{"formula": "hexagonal diamond Si", "case": "-1.5% (10-10) biaxial strain", "xc": "DFT (PBEsol)", "lowest zone-centre optic mode frequency (negative when imaginary) [cm⁻¹]": 83.97, "directionally averaged lattice thermal conductivity κ_L at 300 K [W/mK]": 99.74, "κ_lat ⊥ c at 300 K [W/mK]": 104.9, "lattice thermal conductivity κ_L along c at 300 K [W/mK]": 89.43, "average lattice thermal conductivity of the isotopically pure crystal at 300 K [W/mK]": 104.5, "measured": "unstrained Si (diamond, Fd-3m): thermal conductivity = 1.5 W/(cm K), thermal conductivity = 1.48 W/(cm K), or 148 W/(m K) (300 K)"}
{"formula": "Ti2Ta2Ru", "sg": "I4/mmm", "xc": "DFT (PBEsol)", "lowest zone-centre optic mode frequency (negative when imaginary) [cm⁻¹]": 98.50}
{"formula": "KRb3Pd2H4", "sg": "Amm2", "case": "-2.4% uniaxial strain along [010]", "xc": "r2SCAN meta-GGA", "lowest zone-centre optic mode frequency (negative when imaginary) [cm⁻¹]": 39.15}
{"formula": "AlSb (aluminum antimonide)", "sg": "P4_2/mnm", "xc": "r2SCAN meta-GGA", "lowest zone-centre optic mode frequency (negative when imaginary) [cm⁻¹]": 19.34, "directionally averaged lattice thermal conductivity κ_L at 300 K [W/mK]": 19.65, "κ_lat ⊥ c at 300 K [W/mK]": 17.14, "lattice thermal conductivity κ_L along c at 300 K [W/mK]": 24.67, "measured": "AlSb (F-43m): thermal conductivity = 57 W/(m K) (300 K, handbook value), thermal conductivity = 60 W/(m K) (298 K, undoped); AlSb (cubic, F-43m): thermal conductivity = 0.57 W/(cm K), or 57 W/(m K) (300 K)"}
{"formula": "In2B3N5", "sg": "I-4m2", "case": "at 2 GPa", "xc": "r2SCAN meta-GGA", "lowest zone-centre optic mode frequency (negative when imaginary) [cm⁻¹]": 37.68}
{"formula": "rutile NbO2", "sg": "P4_2/mnm", "case": "lattice parameters set to MoO2 values", "xc": "DFT (PBEsol)", "lowest zone-centre optic mode frequency (negative when imaginary) [cm⁻¹]": -69.24}
{"formula": "LaGa3", "sg": "Pmmn", "xc": "PET-OMAD-S (machine-learned potential)", "lowest zone-centre optic mode frequency (negative when imaginary) [cm⁻¹]": 75.42}
{"formula": "rutile VO2", "xc": "r2SCAN meta-GGA", "remark": "doubtful", "lowest zone-centre optic mode frequency (negative when imaginary) [cm⁻¹]": -292.5}
{"formula": "Sr2MnO3", "sg": "Immm", "xc": "r2SCAN meta-GGA", "lowest zone-centre optic mode frequency (negative when imaginary) [cm⁻¹]": 125.2}
{"formula": "intermetallic WPt2Ni2", "sg": "C2/m", "xc": "r2SCAN meta-GGA", "lowest zone-centre optic mode frequency (negative when imaginary) [cm⁻¹]": 125.0}
{"formula": "wurtzite CdTe", "sg": "P63mc", "case": "+1.5% shear strain between [11-20] and [1-100]", "xc": "PET-OMat-S (machine-learned potential)", "lowest zone-centre optic mode frequency (negative when imaginary) [cm⁻¹]": 28.72}
{"formula": "intermetallic BaAu2Sn2", "sg": "I4/mmm", "case": "+4.5% shear deformation between [110] and [001]", "xc": "r2SCAN meta-GGA", "lowest zone-centre optic mode frequency (negative when imaginary) [cm⁻¹]": 42.26}
{"formula": "Fr2CuAgO4", "sg": "Amm2", "case": "+2% uniaxial strain along [100]", "xc": "DFT (PBEsol)", "lowest zone-centre optic mode frequency (negative when imaginary) [cm⁻¹]": 42.01}
{"formula": "ordered MgS0.5Te0.5", "sg": "R-3m", "xc": "r2SCAN meta-GGA", "lowest zone-centre optic mode frequency (negative when imaginary) [cm⁻¹]": 66.16}
{"formula": "Hf2TiSe6 (hafnium titanium selenide)", "sg": "R-3", "xc": "r2SCAN+D3(BJ)", "lowest zone-centre optic mode frequency (negative when imaginary) [cm⁻¹]": 57.50}
{"formula": "intermetallic PdCo8", "sg": "I4/mmm", "xc": "DFT (PBEsol)", "lowest zone-centre optic mode frequency (negative when imaginary) [cm⁻¹]": 140.5}
{"formula": "Cu2Ga2STe3", "sg": "C2", "xc": "HSE06 hybrid DFT", "lowest zone-centre optic mode frequency (negative when imaginary) [cm⁻¹]": 61.24}
{"formula": "ordered Mg0.875Cd0.125O", "sg": "R-3m", "xc": "DFT (PBEsol)", "lowest zone-centre optic mode frequency (negative when imaginary) [cm⁻¹]": 70.60, "directionally averaged lattice thermal conductivity κ_L at 300 K [W/mK]": 14.65, "κ_lat ⊥ c at 300 K [W/mK]": 18.05, "lattice thermal conductivity κ_L along c at 300 K [W/mK]": 7.862, "average lattice thermal conductivity of the isotopically pure crystal at 300 K [W/mK]": 15.56}
{"formula": "WSe3", "sg": "Pm-3m", "xc": "vdW-DF-cx", "remark": "doubtful", "lowest zone-centre optic mode frequency (negative when imaginary) [cm⁻¹]": -68.14}
{"formula": "ordered Ge0.25Si0.75", "sg": "I-42d", "case": "-3% [100] uniaxial strain", "xc": "Tersoff (force field)", "lowest zone-centre optic mode frequency (negative when imaginary) [cm⁻¹]": 186.0}
{"formula": "SnPtS3Te", "sg": "P3m1", "xc": "r2SCAN+D3(BJ)", "lowest zone-centre optic mode frequency (negative when imaginary) [cm⁻¹]": 27.90}
{"formula": "MgAg2SnS4 (magnesium silver tin sulfide)", "sg": "P-42m", "case": "-3% (001) biaxial strain", "xc": "DFT (PBEsol)", "lowest zone-centre optic mode frequency (negative when imaginary) [cm⁻¹]": 14.39}
{"formula": "ordered SrCd2Al0.5In0.5Si", "sg": "C2", "xc": "DFT (PBEsol)", "lowest zone-centre optic mode frequency (negative when imaginary) [cm⁻¹]": 48.99}
{"formula": "Hg3NBr3", "sg": "Pm", "xc": "SOGGA", "lowest zone-centre optic mode frequency (negative when imaginary) [cm⁻¹]": 11.15}
{"formula": "Ga3SbS3", "sg": "Cm", "xc": "r2SCAN meta-GGA", "lowest zone-centre optic mode frequency (negative when imaginary) [cm⁻¹]": 48.35}
{"formula": "GaSbSSe3", "sg": "P1", "xc": "r2SCAN meta-GGA", "lowest zone-centre optic mode frequency (negative when imaginary) [cm⁻¹]": 46.88, "ε_∞ (isotropic average)": 6.356, "orientationally averaged refractive index in the long-wavelength limit": 2.521}
{"formula": "Cu2SiSTeSe", "sg": "P2_1", "xc": "r2SCAN meta-GGA", "lowest zone-centre optic mode frequency (negative when imaginary) [cm⁻¹]": 53.15}
{"formula": "Ca2Pd3Ga", "sg": "R-3m", "xc": "r2SCAN meta-GGA", "lowest zone-centre optic mode frequency (negative when imaginary) [cm⁻¹]": 84.65}
{"formula": "ordered Al0.6In0.4As", "sg": "Imm2", "xc": "PBE0", "lowest zone-centre optic mode frequency (negative when imaginary) [cm⁻¹]": 53.92}
{"formula": "Pb2CdSnSe4 (lead cadmium tin selenide)", "sg": "R3m", "xc": "AM05", "lowest zone-centre optic mode frequency (negative when imaginary) [cm⁻¹]": 43.87}
{"formula": "TiAuAl", "sg": "Immm", "xc": "PET-OMAD-S (machine-learned potential)", "lowest zone-centre optic mode frequency (negative when imaginary) [cm⁻¹]": 66.81}
{"formula": "intermetallic Zn2Cu", "sg": "P4/nmm", "xc": "DFT (PBEsol)", "lowest zone-centre optic mode frequency (negative when imaginary) [cm⁻¹]": 78.39}